As measured, AuCsSe3 (C2/c) has a volume of 31.67 Å³/atom (diffraction). Within r²SCAN, AuCsSe3 in C2/c is found to have an atomic volume of 33.0 Å³/atom.

Zn2Y3InGe2N8 in C2 was studied in PBEsol, where its atomic volume equals 14.2 Å³/atom.